First-principles data

Q: What does vdW-DF2 give for In₃P₂As [I4̄m2, No. 119]?
A: The mean atomic volume is 30.2 Å³/atom.

Q: What does rev-vdW-DF2 give for In₃GaSe₂S₂ [P3m1, No. 156] ((0001) in-plane biaxial strain of +4.5%) (remark: doubtful: the gap is so narrow that the bands may be crossed or inverted)?
A: The theoretical energy gap is 0.11 eV.

Task: estimate the PET-OMat-S (machine-learned potential) result for Ag5CuSn2 [P21/m] (+2.4% uniaxial strain along [001]).
Answer: elastic strain energy 0.796 meV/atom and uniaxial stress (+ tensile, − compressive) 0.717 GPa

Q: What does r²SCAN give for Ti₂Ru₄PtAl₃ [R3m, No. 160] (-1.5% strain applied along the [0001] axis)?
A: The electronic density of states near the Fermi level (within about 0.2 eV) is 0.318 states/eV per atom, the elastic strain energy is 3.162 meV/atom and the uniaxial stress (+ tensile, − compressive) is -4.681 GPa.

Q: What does PET-OMAD-S (machine-learned potential) give for BiPO₄ (bismuth(III) phosphate) [Cmcm, No. 63] (under 6 GPa pressure)?
A: The mean atomic volume is 12.6 Å³/atom.
Experimentally, BiPO4 (P21/m) at ambient pressure has a volume of 13.44 Å³/atom (diffraction).

Task: estimate the r²SCAN result for PdNiSi2 [Pmn21] (-1% uniaxial strain along [001]).
Answer: electronic density of states near the Fermi level (within about 0.2 eV) 0.264 states/eV per atom

Q: What does PBEsol give for La₂ReO₅ [P4/n, No. 85]?
A: The Voigt–Reuss–Hill shear modulus is 57.35 GPa, the polycrystalline Young's modulus (Hill) is 150.3 GPa, the elastic modulus C11 is 238.3 GPa, the elastic modulus C12 is 114.6 GPa and the elastic modulus C13 is 89.33 GPa.

Task: estimate the PBEsol result for CuO₂ (copper dioxide) [Fd3̄m, No. 227].
Answer: theoretical energy gap 0.00 eV

Task: estimate the PBEsol result for LaLuO₃ (lanthanum lutetium oxide) [P3m1, No. 156] (+1% strain applied along the [0001] axis) (remark: without LO-TO splitting).
Answer: highest optical phonon frequency at Γ 512 cm⁻¹

Q: What does revPBE+D3(BJ) give for rock-salt aluminium nitride?
A: The ΔE relative to the ZB phase is 9.85 meV/atom.

Task: estimate the CHGNet 0.3.0 (machine-learned potential) result for a sheet of MoSSe (remark: without LO-TO splitting).
Answer: highest optical phonon frequency at Γ 409 cm⁻¹

Q: What does PBE+D4 give for InBiOTe [P4/nmm, No. 129] (lattice parameters set to AgBiOTe values)?
A: The electronic density of states near the Fermi level (within about 0.2 eV) is 0.455 states/eV per atom.